{"formula": "trigonal Sn₂NbS₃Se₃", "sg": "P3m1", "case": "-4.5% (0001) biaxial strain", "xc": "PBE+D3(BJ)", "volume [Å³/atom]": 21}
{"formula": "Ge2Sb2Te5", "sg": "Cm", "case": "-1.2% uniaxial strain along [010]", "xc": "SevenNet-0 (machine-learned potential)", "volume [Å³/atom]": 32}
{"formula": "hexagonal HfN", "sg": "P6₃/mmc", "measured": "HfN (Fm-3m): volume 11.53 Å³/atom (diffraction)", "xc": "r2SCAN", "volume [Å³/atom]": 12}
{"formula": "SnZnTe2", "sg": "R-3m", "xc": "PBE", "volume [Å³/atom]": 28}
{"formula": "orthorhombic ordered Cd₀.₇₅Hg₀.₂₅S₀.₅Se₀.₅", "sg": "Pmm2", "case": "+1.5% (100) biaxial strain", "xc": "PBE+D3(BJ)", "volume [Å³/atom]": 28}
{"formula": "Ag2TaNbO6", "sg": "R3", "xc": "SevenNet-l3i5 (machine-learned potential)", "volume [Å³/atom]": 13}
{"formula": "tetragonal ordered Si₀.₅Ge₀.₅", "sg": "I4̄m2", "xc": "PBE", "volume [Å³/atom]": 17}
{"formula": "WC-type MoP", "case": "uniaxial [0001] strain of -1.6%", "measured": "unstrained MoP (P-6m2): volume 14.35 Å³/atom (diffraction)", "xc": "LDA", "volume [Å³/atom]": 14}
{"formula": "monoclinic SnZr₂Pb₃O₉", "sg": "Cm", "xc": "PBEsol", "volume [Å³/atom]": 14}
{"formula": "tetragonal ordered PbHf₀.₅Zr₀.₅O₃", "sg": "I4/m", "xc": "PBEsol", "volume [Å³/atom]": 14}
{"formula": "rhombohedral MnSb₂FeO₆", "sg": "R3", "xc": "PBE", "volume [Å³/atom]": 13}
{"formula": "trigonal Al₃As₂Sb", "sg": "P3m1", "case": "-4.5% (112̄0) biaxial strain", "xc": "PBE+D3", "volume [Å³/atom]": 24}
{"formula": "osbornite (TiN)", "measured": "volume 9.49 Å³/atom (diffraction)", "xc": "RPBE", "volume [Å³/atom]": 10}
{"formula": "LiSrGaP2", "sg": "I-4m2", "case": "-2% uniaxial strain along [110]", "xc": "SevenNet-l3i5 (machine-learned potential)", "volume [Å³/atom]": 20}
{"formula": "SnHf2MoS8", "sg": "P3m1", "xc": "optB88-vdW", "volume [Å³/atom]": 22}
{"formula": "monoclinic NiTi₇Si₈", "sg": "Pm", "case": "-1.5% (001) biaxial strain", "xc": "PET-OMat-S (machine-learned potential)", "volume [Å³/atom]": 14}
{"formula": "tetragonal La2CoO4", "sg": "I4/mmm", "measured": "La2CoO4 (Cmce): volume 13.50 Å³/atom (diffraction)", "xc": "SevenNet-l3i5 (machine-learned potential)", "volume [Å³/atom]": 14}
{"formula": "Y2OSeTe", "sg": "R3m", "xc": "PBE+D3(BJ)", "volume [Å³/atom]": 22}
{"formula": "MgZnO2", "sg": "Pmn21", "case": "+0.8% biaxial strain in the (001) plane", "xc": "PET-MAD-S 1.6 (machine-learned potential)", "volume [Å³/atom]": 12}
{"formula": "TlTcO4", "sg": "I41/a", "xc": "LDA", "volume [Å³/atom]": 16}
{"formula": "cubic SbTe", "sg": "Fm3̄m", "case": "starting from the halite prototype", "xc": "LDA", "volume [Å³/atom]": 30}
{"formula": "calcite-type ScBO3", "sg": "R-3c", "case": "-2% biaxial strain in the (11-20) plane", "measured": "unstrained ScBO3 (R-3c): volume 9.93 Å³/atom (diffraction)", "xc": "PBE", "volume [Å³/atom]": 10}
{"formula": "trigonal ZnPbSb₄O₁₂", "sg": "P3̄1m", "xc": "SevenNet-l3i5 (machine-learned potential)", "volume [Å³/atom]": 14}
{"formula": "CaZrNi4Ge4", "sg": "C2/m", "case": "-0.5% biaxial strain in the (100) plane", "xc": "PET-OMat-S (machine-learned potential)", "volume [Å³/atom]": 16}
{"formula": "tetragonal Ni₄Mn₄Co₄Cu₃Fe", "sg": "I4mm", "case": "pressurized to 2.5 GPa", "xc": "PET-OMat-S (machine-learned potential)", "volume [Å³/atom]": 11}
{"formula": "Ti2NbN3", "sg": "Immm", "xc": "PBE", "volume [Å³/atom]": 10}
{"formula": "rhombohedral ordered Ge₀.₁₂₅Si₀.₈₇₅", "sg": "R3", "xc": "GFN1-xTB (tight binding)", "volume [Å³/atom]": 20}
{"formula": "BiO2", "sg": "P42/mnm", "case": "started as rutile", "measured": "BiO2 (P21/m): volume 23.80 Å³/atom (298 K, diffraction)", "xc": "PBEsol", "volume [Å³/atom]": 15}
{"formula": "SnGeTe2", "sg": "P4/mmm", "xc": "PBE", "volume [Å³/atom]": 31}
{"formula": "monoclinic Pb₆SeTe₅", "sg": "C2/m", "case": "+2.4% (100) biaxial strain", "xc": "PET-OMAD-S (machine-learned potential)", "volume [Å³/atom]": 33}
{"formula": "rhombohedral ordered Cd₀.₅Hg₀.₅Se", "sg": "R3m", "xc": "PBEsol", "volume [Å³/atom]": 29}
{"formula": "cubic ZrBaO₃", "case": "-0.75% (001) biaxial strain", "measured": "unstrained ZrBaO3 (Pm-3m): volume 14.73 Å³/atom (diffraction)", "xc": "PBE", "volume [Å³/atom]": 15}